According to OFR2, ordered Mg$_{0.2}$Cd$_{0.4}$Hg$_{0.4}$Te (C2/m) (remark: doubtful: it includes the strain energy of another functional's geometry) has an energy of formation of -0.32 eV/atom.
At the OFR2 level, Bi1 Na2 O4 Y1 (P2/m) shows a volume of 14.2 Å³/atom.
According to rSCAN, Hg1 Mg4 Pb1 Se4 Te2 (Cm) ((010)-plane biaxial strain: +3%) has a hole mass (harmonic mean over directions) of 0.827 m_e.
At the MACE-MPA-0 (machine-learned potential) level, BaLaPt4 (F-43m) shows a bulk modulus of 114 GPa.
At the TM level, Ga1 Si1 Ta6 (P$\bar{6}$m2) shows a volume of 16.9 Å³/atom.
According to vdW-DF2, Pb3 Se5 Sn2 (I4/mmm) has a calculated band gap of 0.32 eV.
According to SevenNet-0 (machine-learned potential), Zr2GeSiO8 (I-4) has an energy of formation of -2.79 eV/atom.
According to DFT (PBEsol), ordered Ge$_{0.5}$Si$_{0.5}$O$_2$ (Fdd2) (uniaxially strained by -1.5% along [001]) has a hole mass (harmonic mean over directions) of 3.536 m_e, an energy relative to the unstrained cell of 0.694 meV/atom and a uniaxial stress, positive in tension of -0.934 GPa.
According to SCAN, Al2 Ba1 O8 V2 (P$\bar{3}$) (remark: doubtful: it includes the strain energy of another functional's geometry) has an energy of formation of -2.99 eV/atom.
According to vdW-DF-cx, FeSi2 (Fm-3m) (+0.5% biaxial strain in the (111) plane) has a density of states within about 0.2 eV of the Fermi level of 0.878 states/eV per atom, a mean Fermi velocity of 4.035 10⁵ m/s, an energy relative to the unstrained cell of 0.311 meV/atom and a mean in-plane stress, positive in tension of 0.607 GPa.
According to rev-vdW-DF2, Se (R$\bar{3}$m) (pressurized to 4 GPa) has a volume of 22.9 Å³/atom. In experiments on Se (P21/c) at ambient pressure, the volume is 29.25 Å³/atom (150 K, diffraction).
At the HSE06+D3(BJ) level, O3 S1 (P$\bar{4}$2$_1$c) shows a calculated smallest direct gap of 7.590 eV.
At the DFT (PBEsol) level, ordered Hf$_{2.5}$Ti$_{0.5}$C$_2$N (C2/m) shows an energy of formation of -1.36 eV/atom.
According to ωB97X, Cl1 H1 O1 Sr1 (P6$_3$mc) has a calculated smallest direct gap of 11.15 eV.
At the Stillinger-Weber (force field) level, Cd5ZnSTe5 (P3m1) shows a bulk modulus of 47 GPa.
According to DFT-LDA, Cu2 La2 Pb1 Sn1 (P$\bar{6}$m2) ((0001)-plane biaxial strain: -0.8%) has a volume of 23.7 Å³/atom.
At the HISS level, Cl5 Ni1 Rb2 (I4mm) (remark: without LO-TO splitting) shows a top optical phonon of 380 cm-1.
According to optB88-vdW, Ge7C (Pmm2) (+1% biaxial strain in the (010) plane) has a density of states within about 0.2 eV of the Fermi level of 0.068 states/eV per atom.
According to vdW-DF-cx, Ca2ScPt7P3 (I-4m2) has a density of states within about 0.4 eV of the Fermi level of 0.305 states/eV per atom.
At the HSE06 hybrid DFT level, Al4 Fe7 Sn1 (P$\bar{3}$m1) (constrained to the Fe$_7$GaAl$_4$ lattice) shows a calculated band gap of 0.00 eV.
According to r2SCAN meta-GGA, Al3 Ti2 W1 (Amm2) has a density of states within about 0.2 eV of the Fermi level of 0.631 states/eV per atom.
At the LAK level, Ge1 Sc2 Te1 (P3m1) shows a density of states within about 0.2 eV of the Fermi level of 0.439 states/eV per atom.
At the mBJ level, K2PbAs2 (Ibam) (remark: doubtful) shows a hole mass (harmonic mean over directions) of 1.005 m_e.
At the HSE06 hybrid DFT level, ordered Cs$_2$Rb$_2$Zn$_{0.5}$Hg$_{0.5}$Bi$_2$ (C2/m) (pressurized to 1 GPa) shows a longest distance from Cs to its first shell of neighbours of 4.472 Å and a change in volume of -8.199 %.